Computed values

Formula & Space group & System & Theory & Remark & Atomic volume [A^3/atom] & experiment \\
\hline
GeSi4C & P3m1 & -1% biaxial strain in the (0001) plane & MACE-MPA-0 (machine-learned potential) & - & 17 & - \\
CdZn3S2Te2 & Amm2 & Ima2 order & Stillinger-Weber (force field) & - & 25 & - \\
V2WMoS8 & P-6m2 & +1.5% biaxial strain in the (0001) plane & rev-vdW-DF2 & - & 18 & - \\
RuCr2Pd & P4/mmm & - & PBEsol & - & 13 & - \\
SnTi2O6 & C222 & - & PBE & - & 21 & - \\
Li2PtGa & F-43m & - & rSCAN & - & 14 & volume 13.97 Å³/atom (diffraction) \\
ordered CuCl0.5I0.5 & Pmc2_1 & - & GFN1-xTB (tight binding) & - & 25 & - \\
Rh & Fm-3m & at 9 GPa & PBEsol & - & 13 & Rh (Fm-3m) at ambient pressure: volume 13.75 Å³/atom (diffraction) \\
Pb2STe & C2 & - & SevenNet-0 (machine-learned potential) & - & 31 & - \\
Sc2In2GaN5 & R3m & -0.5% biaxial strain in the (0001) plane & PBEsol & - & 11 & - \\
CsCl-type LaZn & - & -2% biaxial strain in the (111) plane & LDA & - & 24 & unstrained LaZn (Pm-3m): volume 26.37 Å³/atom (diffraction) \\
Ga4PN3 & P-43m & -2% biaxial strain in the (111) plane & PET-OMAD-S (machine-learned potential) & - & 13 & - \\
As4O4SeTe & C2/m & - & PBE & - & 19 & - \\
InTe (indium monotelluride) & P6_3/mmc & -1.2% biaxial strain in the (0001) plane & PBE+D3 & - & 37 & unstrained InTe (Fm-3m): volume 29.22 Å³/atom (diffraction) \\
HfTa3NbC5 & I4mm & - & PBEsol & - & 11 & - \\
SiO2 (silica) & Cc & -1.2% uniaxial strain along [010] & BKS (force field) & doubtful: it relaxed to a cell whose proportions differ from the given one's by over 8% & 14 & unstrained SiO2 (Cc): volume 14.74 Å³/atom (diffraction) \\